Calculated properties

Within HSE06, orthorhombic BaSrPb2O6 [Pmc21, No. 26] is found to have a computed minimum vertical gap between the valence and conduction bands of 1.14 eV.
Within HSE06, orthorhombic AlAsSe3 [Cmc21, No. 36] is found to have a computed minimum vertical gap between the valence and conduction bands of 1.93 eV and a computed band gap in the presence of spin-orbit coupling of 1.38 eV.
Within HSE06, monoclinic CuIn2S3I [Cm, No. 8] is found to have a computed minimum vertical gap between the valence and conduction bands of 1.52 eV, a computed band gap in the presence of spin-orbit coupling of 1.50 eV, a mass density of 4.64 g/cm^3 and a ΔE vs. competing phases of 36 meV/atom.
monoclinic ditellurium pentoxide (Te2O5) [P21, No. 4] was studied in HSE06, where its computed minimum vertical gap between the valence and conduction bands equals 3.50 eV.
tetragonal lithium orthothiophosphate (Li3PS4) [I-42m, No. 121] was studied in HSE06+D3, where its computed minimum vertical gap between the valence and conduction bands equals 4.11 eV, its mass density equals 2.05 g/cm^3 and its ΔE vs. competing phases equals 9 meV/atom.
rhombohedral CsScS2 [R-3m, No. 166] was studied in HSE06, where its computed minimum vertical gap between the valence and conduction bands equals 3.45 eV and its computed band gap in the presence of spin-orbit coupling equals 2.55 eV.
monoclinic Ba3Zn6Si4TeO20 [C2/m, No. 12] was studied in HSE06, where its computed minimum vertical gap between the valence and conduction bands equals 4.82 eV.
tetragonal Li2HgSiO4 [I-42m, No. 121] was studied in HSE06, where its computed minimum vertical gap between the valence and conduction bands equals 3.76 eV and its computed band gap in the presence of spin-orbit coupling equals 2.69 eV.
Within HSE06, Ag2GaAlO4 [P2/m] is found to have a computed minimum vertical gap between the valence and conduction bands of 2.43 eV and a computed band gap in the presence of spin-orbit coupling of 2.39 eV.
CuTi2O5 [C2/c] was studied in r2SCAN+U, where its computed minimum vertical gap between the valence and conduction bands equals 2.01 eV.
KCu2VS4 [Ama2] was studied in HSE06, where its computed minimum vertical gap between the valence and conduction bands equals 2.23 eV, its mass density equals 3.12 g/cm^3 and its ΔE vs. competing phases equals 0 meV/atom.
Within HSE06, CuZnGaSe3 [Cm] is found to have a computed minimum vertical gap between the valence and conduction bands of 1.19 eV and a computed band gap in the presence of spin-orbit coupling of 1.16 eV.
Within HSE06, Rb3TlO3 [P21/c] is found to have a computed minimum vertical gap between the valence and conduction bands of 2.86 eV and a computed band gap in the presence of spin-orbit coupling of 2.85 eV.
CdInON [Pca21] was studied in HSE06, where its computed minimum vertical gap between the valence and conduction bands equals 0.68 eV and its computed band gap in the presence of spin-orbit coupling equals 0.68 eV.
GaNb3O9 [Pmc21] was studied in r2SCANh, where its computed minimum vertical gap between the valence and conduction bands equals 3.94 eV, its computed band gap in the presence of spin-orbit coupling equals 3.92 eV, its mass density equals 5.25 g/cm^3 and its ΔE vs. competing phases equals 92 meV/atom.
tetragonal Sr3Ge2O7 [I4/mmm, No. 139] was studied in HSE06, where its computed minimum vertical gap between the valence and conduction bands equals 4.04 eV and its computed band gap in the presence of spin-orbit coupling equals 3.48 eV.
Within HSE06, La(CN2)F [Cmcm] is found to have a computed minimum vertical gap between the valence and conduction bands of 3.95 eV and a computed band gap in the presence of spin-orbit coupling of 3.95 eV.
CsV2Br6 [P-31m] was studied in HSE06, where its computed minimum vertical gap between the valence and conduction bands equals 1.18 eV.
Within HSE06, monoclinic Ga2Se5 [C2/m, No. 12] is found to have a computed minimum vertical gap between the valence and conduction bands of 2.25 eV and a computed band gap in the presence of spin-orbit coupling of 1.83 eV.
Within HSE06, monoclinic ZnGeAsP [Cc, No. 9] is found to have a computed minimum vertical gap between the valence and conduction bands of 1.75 eV and a computed band gap in the presence of spin-orbit coupling of 1.59 eV.
monoclinic Zn2Al2S5 [P21, No. 4] was studied in HSE06, where its computed minimum vertical gap between the valence and conduction bands equals 4.29 eV.
Within HSE06, orthorhombic BaIn2Te4 [Cccm, No. 66] is found to have a computed minimum vertical gap between the valence and conduction bands of 1.88 eV and a computed band gap in the presence of spin-orbit coupling of 1.47 eV.
Within HSE06, PdSeS [P212121] is found to have a computed minimum vertical gap between the valence and conduction bands of 1.55 eV and a computed band gap in the presence of spin-orbit coupling of 0.83 eV. Measurements on PdSeS (alloy, Pbca) find a band gap of 0.65 eV.
Within HSE06, orthorhombic LaPtO3 [Pbcm, No. 57] is found to have a computed minimum vertical gap between the valence and conduction bands of 1.05 eV.
rhombohedral boron monoselenide (BSe) [R-3m, No. 166] was studied in HSE06+D3, where its computed minimum vertical gap between the valence and conduction bands equals 3.89 eV, its computed band gap in the presence of spin-orbit coupling equals 2.41 eV, its mass density equals 4.84 g/cm^3 and its ΔE vs. competing phases equals 11 meV/atom.
Within HSE06, Bi3ScSe6 [P21/m] is found to have a computed minimum vertical gap between the valence and conduction bands of 1.43 eV.
monoclinic Ag2Ga2TeS3 [C2, No. 5] was studied in HSE06, where its computed minimum vertical gap between the valence and conduction bands equals 1.95 eV and its computed band gap in the presence of spin-orbit coupling equals 1.90 eV.
LaNiI [P-3m1] was studied in HSE06, where its computed minimum vertical gap between the valence and conduction bands equals 0.42 eV and its computed band gap in the presence of spin-orbit coupling equals 0.33 eV.
monoclinic Rb2(SH)I [P21/m, No. 11] was studied in r2SCAN+rVV10, where its computed minimum vertical gap between the valence and conduction bands equals 3.91 eV.
Within HSE06, Na3SbTe3 [P213] is found to have a computed minimum vertical gap between the valence and conduction bands of 2.12 eV and a computed band gap in the presence of spin-orbit coupling of 1.88 eV.
Cu2MgSiSe3S [Cm] was studied in HSE06, where its computed minimum vertical gap between the valence and conduction bands equals 2.27 eV and its computed band gap in the presence of spin-orbit coupling equals 2.23 eV.
Within HSE06, orthorhombic strontium magnesium fluoride (SrMgF4) [Cmc21, No. 36] is found to have a computed minimum vertical gap between the valence and conduction bands of 9.15 eV.